Calculated properties

compound & space group & system & theory & remark & result & experimental value \\
\hline
TaW3S4Se4 & Pm & Nb substituting for W (site 3 of 3), 1 in 6 & rVV10 & - & substitution energy E_sub -0.91 eV & - \\
alpha-mercury sulfide & - & Mo substituting for Hg, 1 out of 12 & HSE06 & doubtful: the moment doesn't fit the electron count, so bands are partly filled on this k-mesh & computed max. energy gap near E_F 1.041 eV; computed HOMO-LUMO energy gap ΔE_HL 0.000 eV; net μ_spin per cell 2.25 Bohr magnetons; maximum site-projected spin moment 2.090 Bohr magnetons & undoped HgS (P3221): band gap = 2.27 eV (roughly, an optical gap, at an unstated temperature) \\
monoclinic Mg₄PdBi & C2/c, No. 15 & (001)-oriented surface, t_film = 7.9 Å & HSE06 & - & computed bandgap 0.00 eV & - \\
orthorhombic GeSSe & Pmm2, No. 25 & atomically thin sheet, layer count 1 & rVV10 & doubtful & electron affinity χ 4.38 eV & - \\
monoclinic FePSe & P2₁/c, No. 14 & (001)-oriented surface, t_film = 10.6 Å & PBEsol & - & surface formation energy 0.85 J/m^2 & - \\
CsRbAuCl & R3m & - & sX-LDA & - & computed E_g^dir 3.017 eV & - \\
tetragonal Ti₂CrRh & P4/mmm, No. 123 & neutral Ti-on-Rh antisite defect, vs. pure elements, 32 atoms/cell & PBEsol & - & E_f 2.01 eV & - \\
WC-type ruthenium monoboride & - & (11-20)-oriented surface, t_film = 9.9 Å & r2SCAN & - & work function 4.32 eV & - \\
Tl2MnGeCl6 & R-3 & neutral Cl interstitial, 30-atom cell, from the pure elements & r2SCAN & not the ground state & E_f 0.21 eV & - \\
orthorhombic NbTi₃O₈ & Pmm2, No. 25 & neutral Ti vacancy defect (site 2 of 3), 24-atom supercell & OFR2 & doubtful: a missing or small moment may come from starting with too little spin, or none & density of states N(E) averaged over approximately E_F ± 0.4 eV 0.679 states/eV per atom & - \\
cubic Be₄FeSi & F-43m, No. 216 & Re substituting for Fe, 1 out of 8 & r2SCAN & - & substitution energy E_sub 0.13 eV & - \\
trigonal BaAlSnH & P3m1, No. 156 & (11-20)-oriented surface, t_film = 11.4 Å & LDA & - & ionisation energy 4.03 eV & - \\
cubic RbVN₂ & Fd-3m, No. 227 & neutral vanadium vacancy defect, vs. pure elements, 32 atoms/cell & r2SCAN & - & E_f 12.14 eV & - \\
monoclinic Tl₃SeF & P2₁/m, No. 11 & (010)-oriented surface, t_film = 8.4 Å & PBEsol & - & ionisation energy 4.42 eV & - \\
LiH₂N & - & atomically thin sheet & HSE06 & - & unit-cell edge length a 3.403 Å; b-axis length 4.753 Å; thickness between the outermost atoms 3.372 Å & - \\
tetragonal HfAg₃ & P4/nmm, No. 129 & (100)-oriented surface, t_film = 9.6 Å & SG4 & - & density of states N(E) averaged over approximately E_F ± 0.2 eV 0.472 states/eV per atom & - \\